Formula & Space group & Case & Functional & Remark & Result & expt. \\
\hline
ordered Cd0.5Zn0.5O & P3m1 & - & vdW-DF-C09 & - & volume 14.0 Å³ per atom & - \\
potassium magnesium hafnium oxide K2MgHfO4 & C2/m & uniaxial [001] strain of +2% & GGA-PBEsol & - & energy difference ΔE with respect to the unstrained lattice 2.334 meV atom⁻¹; stress along the uniaxial loading direction (positive for tension) 2.929 GPa & - \\
ordered WSe0.5Te1.5 & P3m1 & at 4 gigapascals & PBE+D3(BJ)-ATM & - & theoretical minimum direct band gap 1.024 eV & - \\
ordered ZrS1.5Se0.5 & - & two-dimensional (2D) nanosheet, in the Sn2S3Se lattice & r²SCAN & - & electron affinity 5.26 eV & - \\
VPtTe4 & P2/m & - & LDA & - & magnetic moment per atom 0.25 μ_B/atom & - \\
rock-salt AgCl & Fm-3m & -0.8% uniaxial strain along [001] & GFN1-xTB (tight binding) & - & energy difference ΔE with respect to the unstrained lattice 0.348 meV atom⁻¹; stress along the uniaxial loading direction (positive for tension) -0.664 GPa & - \\
orthorhombic CaCl2 & Pnnm & - & MACE-MPA-0 (machine-learned potential) & doubtful & volume 29.3 Å³ per atom & volume 28.09 Å³/atom (diffraction) \\
lanthanum boride LaB6 & Pm-3m & at 4 gigapascals & MACE-MPA-0 (machine-learned potential) & - & volume 10.2 Å³ per atom & LaB6 (Pm-3m) at ambient pressure: volume 10.26 Å³/atom (diffraction) \\
zirconium tungsten nitride ZrWN2 & P-3m1 & - & GGA-PBEsol & - & volume 10.9 Å³ per atom & - \\
orthorhombic LaInO3 & Pnma & uniaxial [010] strain of +0.75% & GGA-PBE & - & orientationally averaged effective hole mass (harmonic average) 1.097 m_0; energy difference ΔE with respect to the unstrained lattice 0.237 meV atom⁻¹; stress along the uniaxial loading direction (positive for tension) 0.844 GPa & - \\
copper aluminum gallium oxide Cu4AlGa3O8 & P-3m1 & (0001) biaxial strain, ε = +2.4% & GGA-PBE & - & energy difference ΔE with respect to the unstrained lattice 9.843 meV atom⁻¹; mean in-plane stress σ_∥ (positive = tensile) 5.948 GPa & - \\
AgLiTa2O6 & Cmmm & at 6 GPa & HSE06@PBE & - & theoretical minimum direct band gap 3.334 eV & - \\
Ca3ZrCAs2 & P-6m2 & - & PW91 & doubtful: it includes the strain energy of another functional's geometry & formation energy -0.56 eV atom⁻¹ & - \\
B2NAs & C2/m & - & r²SCAN+rVV10 & doubtful: the cells may differ in a second way, such as a distortion that only some of them made, so their differences needn't come from the stated change & volume 10.8 Å³ per atom & - \\
rock-salt InN & Fm-3m & - & LDA & doubtful: so small a gap may close between the k-points & theoretical band-gap energy 0.03 eV & InN (P63mc): band gap 0.7 eV (approximate) \\
Hg & P6/mmm & - & GGA-PBE & doubtful & isotropically averaged Drude plasma energy 3.576 eV; intraband plasma energy for polarisation parallel to the basal plane 3.914 eV; Drude plasma frequency for light polarized along c 2.778 eV; orientationally averaged ρλ figure of merit 39.47 10⁻¹⁶ Ω m²; basal-plane ρλ 34.55 10⁻¹⁶ Ω m²; ρ × λ parallel to the c axis 55.20 10⁻¹⁶ Ω m² & - \\
ordered W0.25Mo0.75Te2 & Imm2 & - & r²SCAN+rVV10 & doubtful & electron effective mass 0.55 m_0 & - \\
Cr-Ag-In compound Cr4Ag5In & P4/mmm & - & GGA-PBE & - & unit cell dimension a 3.377 angstrom; lattice parameter c 15.60 angstrom & - \\
Co-Cu compound CoCu & C2/m & uniaxial [100] strain of +0.8% & GGA-PBE & doubtful: the average over energy may be far from the value at the Fermi level itself, and can even change the other way & density of electronic states g(E) within roughly 0.2 eV on either side of the Fermi level 1.010 states/eV per atom; mean carrier speed at the Fermi energy 2.561 10⁵ m/s; spin polarisation in the vicinity of the Fermi level -66.53 % & - \\
zirconium nitride ZrN & Fm-3m & in the TiN lattice & GGA-PBE & - & density of electronic states g(E) within roughly 0.2 eV on either side of the Fermi level 0.265 states/eV per atom; mean carrier speed at the Fermi energy 11.96 10⁵ m/s & - \\
Ga6P5As & P-4m2 & +1% uniaxial strain along [100], other dimensions held & HSE06@PBE & - & theoretical minimum direct band gap 2.105 eV & - \\
Li2TiO3 & C2/c & - & HSE06 & - & theoretical band-gap energy 3.94 eV & - \\
iron cobalt lead carbide Fe3Co3Pb2C2 & P-4m2 & - & LDA & - & magnetic moment per atom 0.13 μ_B/atom & - \\
Cd-Sn compound Cd5Sn & R32 & - & GGA-PBE & - & formation energy 0.05 eV atom⁻¹ & - \\
PbSO3 & P21/m & +2% uniaxial strain along [001], other dimensions held & PET-OMat-S (machine-learned potential) & - & energy difference ΔE with respect to the unstrained lattice 1.197 meV atom⁻¹; stress along the uniaxial loading direction (positive for tension) 1.229 GPa & - \\
ordered Ge0.5Si0.5O2 & Cc & under biaxial strain of -2.4% in the (001) plane, other dimensions fixed & GGA-PBE & doubtful & orientationally averaged effective hole mass (harmonic average) 4.517 m_0 & - \\
PbCdSeTe & R3m & uniaxial [11-20] strain of -3% & GGA-PBEsol & - & volume 27.4 Å³ per atom & - \\
zincblende CdS & F-43m & - & Stillinger-Weber (force field) & - & compression modulus 61 GPa & CdS (P63mc): bulk modulus 62 GPa \\
MgCdAsCl & P-6m2 & - & PET-OMAD-S (machine-learned potential) & without LO-TO splitting & highest optical phonon frequency at Γ 216 cm^-1 & - \\
BaSnTi2O6 & Pmm2 & - & GGA-PBEsol & - & orientationally averaged effective hole mass (harmonic average) 0.624 m_0 & - \\
TiSiC2 & R3m & -0.75% biaxial strain in the (0001) plane & PET-OMat-S+D3(BJ) (machine-learned potential) & - & lowest optical phonon frequency at Γ (imaginary shown as negative) 145.6 cm^-1 & - \\
ordered Hg0.25Zn0.75Se & P3m1 & - & GGA-PBE & - & orientationally averaged effective hole mass (harmonic average) 0.189 m_0 & - \\